DFT results

Task: estimate the DFT-LDA result for HfTaAl3C4 (hafnium tantalum aluminum carbide) [P-6m2].
Answer: density of states within about 0.4 eV of the Fermi energy 0.133 states/eV per atom

Task: estimate the HSE06@PBE result for Sr2HfSnO6 (strontium hafnium tin oxide) [P4/mmm].
Answer: calculated E_g 5.0 eV

Q: What does PET-OMat-S (machine-learned potential) give for InGaSbAs [Pmm2]?
A: The lowest optical phonon frequency at Γ (imaginary shown as negative) is 49.29 cm^-1.

Task: estimate the r2SCAN meta-GGA result for AuBi4 intermetallic [P4/nbm] (fixed PtBi4 cell).
Answer: calculated E_g 0.0 eV

Task: estimate the WC result for HfZr2TiO8 [I-4].
Answer: volume per atom 11 Å³/atom

Task: estimate the SevenNet-0 (machine-learned potential) result for Ca2LaGeP [P4mm] (remark: doubtful: it relaxed to a cell whose proportions differ from the given one's by over 8%).
Answer: isotropic shear modulus μ (Hill approximation) 7.79 GPa, Hill Young's modulus E_H 21.65 GPa, C11 50.49 GPa, C12 17.96 GPa, C13 24.72 GPa and C33 63.48 GPa

Task: estimate the GGA-PBEsol result for Pb2HfZrO6 [Pmm2].
Answer: lowest optical phonon frequency at Γ (imaginary shown as negative) -56.78 cm^-1

Task: estimate the revPBE result for B2 TaRu [Pm-3m].
Answer: density of states within about 0.2 eV of the Fermi energy 1.581 states/eV per atom and mean carrier speed at the Fermi energy 2.962 10⁵ m/s

Q: What does GGA-PBEsol give for Hf8C5 (hafnium carbide) [R-3m] ((0001) in-plane biaxial strain of -1%)?
A: The density of states within about 0.4 eV of the Fermi energy is 0.410 states/eV per atom, the E_strained − E_unstrained is 4.264 meV atom⁻¹ and the mean biaxial stress (tension positive) is -4.296 GPa.

Q: What does GGA-PBE give for a two-dimensional crystal of GeBi2STe3 (uniaxially strained in-plane by +3%, normal to a shortest lattice vector)?
A: The E_strained − E_unstrained is 4.578 meV atom⁻¹ and the uniaxial stress as force per unit width (positive for tension) is 2.140 N/m.

Task: estimate the revPBE result for ScGaN2 (scandium gallium nitride) [R-3m].
Answer: directional harmonic mean hole mass ⟨1/m_h*⟩⁻¹ 0.637 mₑ

Task: estimate the DFT-LDA result for SiC [P-6m2] (remark: doubtful: it includes the strain energy of another functional's geometry).
Answer: ΔE_f 1.0 eV atom⁻¹
Experimentally, SiC (3C, F-43m) has a formation enthalpy of -62.7 kJ/mol, or -0.325 eV/atom (298 K).

Task: estimate the GGA-PBE result for VCr2Ta3C6 (vanadium chromium tantalum carbide) [P3].
Answer: volume per atom 11 Å³/atom

Q: What does GGA-PBE give for Cr2MnP3 (chromium manganese phosphide) [Pm]?
A: The lattice parameter a is 5.314 angstrom, the b-axis length is 3.077 angstrom, the c-axis length is 17.89 angstrom and the conventional unit cell angle β is 90.00 °.

Q: What does r2SCAN meta-GGA give for PtCoNi6 intermetallic [R-3m] (remark: doubtful: it includes the strain energy of another functional's geometry)?
A: The ΔE_f is 0.1 eV atom⁻¹.

Task: estimate the GLLB-SC result for a two-dimensional crystal of ZnGeCl6.
Answer: calculated E_g 4.5 eV

Q: What does PW91 give for WMoGe2Si2 [P4mm]?
A: The density of states within about 0.2 eV of the Fermi energy is 0.159 states/eV per atom.

Q: What does GGA-PBEsol give for PtNi3Si4 (platinum nickel silicide) [Pm] ((001) in-plane biaxial strain of +0.5%)?
A: The maximum distance from Ni to its first-shell neighbors is 2.751 angstrom and the lattice strain Δd/d_0 of the (001) planes is -0.493 %.

Task: estimate the GGA-PBEsol result for Ta6GeSi [Pm-3].
Answer: density of states within about 0.2 eV of the Fermi energy 1.040 states/eV per atom

Task: estimate the GGA-PBE result for CsV2P2 (cesium vanadium phosphide) [I4/mmm].
Answer: volume per atom 23 Å³/atom

Task: estimate the HSE06 hybrid DFT result for Pb2TiZrO6 (lead titanium zirconium oxide) [I4mm].
Answer: calculated E_g 3.4 eV

Q: What does optB86b-vdW give for ZnLi intermetallic [Pm-3m]?
A: The density of states within about 0.2 eV of the Fermi energy is 0.318 states/eV per atom and the mean carrier speed at the Fermi energy is 10.44 10⁵ m/s.

Q: What does GGA-PBE give for SnCO4 [I-4] ((001) in-plane biaxial strain of -2.4%)?
A: The lattice parameter a is 4.726 angstrom, the c-axis length is 6.969 angstrom, the theoretical density is 4.155 g cm⁻³, the mean nearest-neighbour distance is 1.502 angstrom, the minimum first-shell distance around Sn is 1.997 angstrom and the maximum distance from Sn to its first-shell neighbors is 1.997 angstrom.

Q: What does Stillinger-Weber (force field) give for a two-dimensional crystal of WMoSe4 (tungsten molybdenum selenide) (uniaxially strained in-plane by +1.5%, normal to a shortest lattice vector)?
A: The lowest optical phonon frequency at Γ (imaginary shown as negative) is 120.8 cm^-1.

Task: estimate the GGA-PBEsol result for a sheet of Sc6SSe4Te4.
Answer: ΔE_f -1.4 eV atom⁻¹

Q: What does GGA-PBEsol give for ScInO3 (scandium indium oxide) [R3c]?
A: The directional harmonic mean hole mass ⟨1/m_h*⟩⁻¹ is 1.846 mₑ, the isotropic shear modulus μ (Hill approximation) is 70.69 GPa, the Hill Young's modulus E_H is 186.9 GPa, the C11 is 294.8 GPa and the C12 is 154.0 GPa.

Task: estimate the LDA+U result for NbAu2 intermetallic [P6/mmm] (pressurized to 3 GPa).
Answer: density of states within about 0.2 eV of the Fermi energy 0.298 states/eV per atom

Q: What does rigid-ion Morse (force field) give for rock-salt ZnO [Fm-3m] (-3% biaxial strain in the (110) plane)?
A: The volume per atom is 9 Å³/atom.
As measured, unstrained ZnO (P63mc) has a volume of 11.80 Å³/atom (diffraction).

Q: What does GGA-PBEsol give for SnGeSiN4 [Cm]?
A: The electron effective mass is 0.28 mₑ.

Task: estimate the r2SCAN meta-GGA result for defect chalcopyrite CdGa2Se4 [I-4] (+1.5% biaxial strain in the (001) plane).
Answer: electron effective mass 0.17 mₑ
In experiments on unstrained CdGa2Se4 (I-4), the electron mass is 0.14 m_e (single crystal, 13 K, analysis of measured exciton spectra).

Q: What does GGA-PBEsol give for K2NiO2 [I4/mmm] (-3.6% biaxial strain in the (001) plane)?
A: The calculated E_g is 0.5 eV.

Task: estimate the B3LYP result for CsBa2PI2 [P-6m2].
Answer: calculated E_g 2.2 eV